cubic Li2CaIn [Fm-3m] was studied in DFT (r2SCAN), where its formation energy equals -0.3 eV/atom.

Within r2SCAN, of the electrons alone, at long wavelengths, rhombohedral Pb2TmSbO6 [R-3] is found to have a refraction index of 2.300 and a linear birefringence of 0.003.

trigonal Hg3Mo3Te2Se4 [P321] (no spin) was studied in r2SCAN+rVV10, where its calculated band gap equals 0.8 eV.

rhombohedral GeIr2Se3 [R-3] (no spin) was studied in r2SCAN+rVV10, where its calculated band gap equals 0.0 eV.

Within DFT (r2SCAN), cubic BaCa3Pd [Pm-3m] is found to have an average interband ε_2 from 800 to 2500 nm of 24.7, an average 700–1350 nm optical absorption per particle volume for a small spherical nanoparticle in water of 8.4 μm² per μm³ and an average 400–700 nm optical absorption per particle volume for a small spherical nanoparticle in water of 44.0 μm² per μm³.

InOI [Pmmn] was studied in DFT (r2SCAN), where its volume per atom equals 25 Å^3/atom.

Within r2SCAN+rVV10 with independent particles and HSE06's gap, where absorption reaches 1 per μm, monoclinic BaS2 [C2/c] (remark: by direct transitions alone, 0.22 eV above the indirect gap) is found to have an E(α = 1 μm⁻¹) of 2.93 eV.

As measured, CoP3 (Im-3) has a volume of 14.33 Å³/atom (diffraction). Within DFT (r2SCAN), CoP3 skutterudite is found to have a volume per atom of 14 Å^3/atom.

Within DFT (r2SCAN), tetragonal Mo2AlSi3 [P4mm] is found to have a formation energy of -0.4 eV/atom.

When InGaO3 (C2/m) is measured, the band gap is 3.3 eV (β-Ga2O3 type, approximate). monoclinic InGaO3 was studied in hybrid DFT (HSE06), where its calculated smallest direct band-gap energy E_g,dir equals 3.50 eV, its ρ equals 6.26 g cm⁻³ and its formation energy with respect to competing phases equals -9 meV per atom.

Within DFT-PBEsol, tetragonal Pd5InSi [P4/mmm] is found to have a ρ(300 K) for 8 nm × 8 nm wire of 19.9 micro-ohm cm.

orthorhombic CsVTeO6 [Ima2] was studied in DFT (r2SCAN), where its ρ equals 5.27 g cm⁻³, its formation energy with respect to competing phases equals -31 meV per atom and its atomization energy per atom equals 4.63 eV/atom.

In the lab, NbSi2 (P6222) shows a band gap of 0 eV (a metal, no gap). C54 NbSi2 was studied in r2SCAN+rVV10, where its calculated band gap equals 0.0 eV.

Within r2SCAN+rVV10, orthorhombic NaAuTe [Pmma] is found to have a calculated band gap of 0.0 eV.

rhombohedral LaWN3 [R3m] was studied in DFT (r2SCAN), where its net spin moment equals 0.0 μB/atom.

Within r2SCAN, of the electrons alone, at long wavelengths, orthorhombic Ac2TiO5 [Pnma] is found to have a refraction index of 2.015 and a linear birefringence of 0.066.